Simulation summary

compound  symmetry  system  functional  remark  result  expt.
InGa4As5  Imm2  -  SevenNet-l3i5 (machine-learned potential)  -  shear modulus (Hill average) 28.42 GPa; Young's modulus (Hill average) 73.03 GPa  -
BiInCu₆  #25  -  SCAN  doubtful: it includes the strain energy of another functional's geometry  formation energy 0.11 eV per atom  -
PbSi₂CGe₂  #156  +1.6% biaxial strain in the (0001) plane  r2SCAN+rVV10  -  volume 19.2 Å³ per atom  -
VHfN₂  #47  -2.25% biaxial strain in the (001) plane, other dimensions held  SevenNet-0 (machine-learned potential)  -  energy relative to the unstrained cell 22.74 meV/atom; mean in-plane stress, positive in tension -16.55 GPa  -
AgNi₄Zr  #216  -  PBEsol  -  formation energy -0.38 eV per atom  -
ordered Cd₀.₅Zn₀.₅Te  #115  -3% biaxial strain in the (001) plane, other dimensions held  PW91  -  hole mass (harmonic mean over directions) 0.170 m_e; energy relative to the unstrained cell 17.14 meV/atom; mean in-plane stress, positive in tension -2.992 GPa  -
Ta₂O₅  #65  +0.8% biaxial strain in the (001) plane  LDA  -  volume 13.8 Å³ per atom  unstrained Ta2O5 (Pmmm): volume 12.73 Å³/atom (diffraction)
SnSrS₃  #62  +4.5% uniaxial strain along [100], other dimensions held  MACE-MPA-0 (machine-learned potential)  -  energy relative to the unstrained cell 6.476 meV/atom; uniaxial stress, positive in tension 2.068 GPa  -
SnMg₂SiAs₄  #82  -3% biaxial strain in the (110) plane, other dimensions held  PBE  doubtful: it includes the strain energy of another functional's geometry  energy relative to the unstrained cell 48.67 meV/atom  -
ScAlN2  I41/amd  -  PBEsol  -  hole mass (harmonic mean over directions) 0.434 m_e  -
Sn₂Si₄C₃Ge₃  #156  at 2 GPa  rev-vdW-DF2  -  lattice constant a 3.118 Å; lattice constant c 23.15 Å; density 5.144 g/cm³; mean distance to the nearest neighbour 2.172 Å; shortest distance from C to its first shell of neighbours 1.863 Å; longest distance from C to its first shell of neighbours 1.915 Å  -
MnI₂  -  2D form, -2% uniaxial strain along a shortest lattice vector  PBEsol  -  electron affinity 4.22 eV  -
Ga5AlP6  Cm  -3% uniaxial strain along [010], other dimensions held  HSE06@PBE  -  theoretical band gap 2.05 eV  -
CuAlTi₂  #99  on the lattice of Ti2CoCu  PBEsol  -  density of states within about 0.2 eV of the Fermi level 0.895 states/eV per atom; mean Fermi velocity 2.671 10⁵ m/s; Drude plasma energy (mean over directions) 4.178 eV; Drude plasma energy (in the basal plane) 4.340 eV; Drude plasma energy (along c) 3.833 eV; resistivity times mean free path, ρλ (mean over directions) 10.03 10⁻¹⁶ Ω m²  -
Mn₂LiNaS₄  #6  -  PBE  -  volume 21.8 Å³ per atom  -
Au7In3Sn2Bi3  P3m1  -1.5% biaxial strain in the (0001) plane  PET-MAD-S 1.6 (machine-learned potential)  -  volume 24.5 Å³ per atom  -
BaAl2  Fd-3m  -  PBEsol  -  bulk modulus 47 GPa  -
TeSe₂  #96  +2% biaxial strain in the (110) plane  AM05  -  electron effective mass 0.26 electron masses  -
ordered Sn₀.₁₂₅Ge₀.₁₂₅Si₀.₇₅  #111  -  GFN1-xTB (tight binding)  without LO-TO splitting  highest zone-center phonon 445 cm⁻¹  -
Sn₃TiS₅Se₃  #6  -  PBE+D3(BJ)  -  volume 22.6 Å³ per atom  -
delta-MoN  #186  -3% uniaxial strain along [0001]  PBEsol  -  lattice constant a 5.740 Å; lattice constant c 5.459 Å; density 9.379 g/cm³; mean distance to the nearest neighbour 2.120 Å; shortest distance from N to its first shell of neighbours 2.109 Å; longest distance from N to its first shell of neighbours 2.179 Å  unstrained MoN (hexagonal): density 9.18 g/cm³ (theoretical density); unstrained MoN (hexagonal, P63mc): a = 5.725, c = 5.608 Å (superstructure cell with doubled axes)
ordered CdSe₀.₅Te₀.₅  #21  P-4m2 order  PBEsol  -  volume 31.1 Å³ per atom  -
Sc2InBN4  P2/m  -  PET-MAD-S 1.6 (machine-learned potential)  -  formation energy -1.04 eV per atom  -
Hg2STe  P3m1  +2% biaxial strain in the (0001) plane, other dimensions held  LDA  -  energy relative to the unstrained cell 8.076 meV/atom; mean in-plane stress, positive in tension 2.169 GPa  -